When AuScO2 [R-3m] is calculated with r2SCAN meta-GGA, the mean electron effective mass is 0.64 electron masses.

When Ag2HgBr4 [I-4] is calculated with r2SCAN meta-GGA, the formation energy is -0.5 eV per atom.

We ran r2SCAN+rVV10 on CaMg2Sb2 [P-3m1] and found that its hole mass in the heaviest direction is 0.75 mₑ, its holes' distance to the next band at their edge is 0.16 eV, its electrons' least distance to the next band, among the states near their edge is 1.10 eV, its holes' least distance to the next band, among the states near their edge is 0.09 eV, its distance from the electrons' edge to the other spin's is 0.00 eV and its distance from the holes' edge to the other spin's is 0.00 eV.

We ran rev-vdW-DF2 on Na2MgGeS4 [I-4] and found that its density is 2.37 g/cm³ and its energy above competing phases is 24 meV/atom.

We ran r2SCAN meta-GGA on Sc2TlC [P63/mmc] and found that its density is 6.82 g/cm³, its cohesive energy is 5.08 eV/atom and its states at Fermi level is 0.237 per eV per atom.

When MgNiSb [Pnma] is calculated with DFT (PBEsol), the density is 6.27 g/cm³ and the states at Fermi level is 0.43 per eV per atom.

We ran r2SCAN+rVV10 on K4HCl2 [R-3m] and found that its least plasma energy over polarisations is 0.01 eV, its share of sunlight that a flat surface absorbs is 71 %, its plasmonic quality −ε1/ε2 at 633 nm is 0.00 and its reflectance at 633 nm is 8 %.

When H2O2 [P41212] is calculated with HSE06 hybrid DFT, the formation energy is -0.5 eV per atom.

When CaZn2 [P6/mmm] is calculated with DFT (PBEsol), the formation energy is -0.3 eV per atom. In experiments on CaZn2 (Imma), the formation enthalpy is -22.5 kcal/mol (298 K).

When NaCd(SCN)3 [P63/m] is calculated with r2SCAN meta-GGA, the volume is 27 Å³ per atom.

We ran r2SCAN+rVV10, averaged at 300 K on SiPCl [R3m] and found that its mean hole mass is 0.67 mₑ.

We ran r2SCAN+rVV10 on K7TaAs4 [Pmn21] and found that its net magnetic moment is 0.0 μB per atom.

When LiIrO3 [R3c] is calculated with r2SCAN meta-GGA, the formation energy is -1.3 eV per atom.

We ran r2SCAN meta-GGA on Cu2NiSn [F-43m] and found that its formation energy is 0.0 eV per atom. As measured, Cu2NiSn (alloy, Fm-3m) has a formation enthalpy of -56.39 kJ/mol (298 K, tin solution drop calorimetry).

When GaGeSe [P-3m1] is calculated with r2SCAN+rVV10, the density-of-states mass of the electrons is 0.12 mₑ, the electron mass in the lightest direction is 0.10 mₑ, the electron mass in the heaviest direction is 0.14 mₑ, the electrons' distance to the next band at their edge is 1.16 eV, the density-of-states mass of the holes is 1.57 mₑ and the hole mass in the lightest direction is 0.28 mₑ.

We ran r2SCANh on Nb9O21(PO4) [C2] and found that its net magnetic moment is 0.0 μB per atom.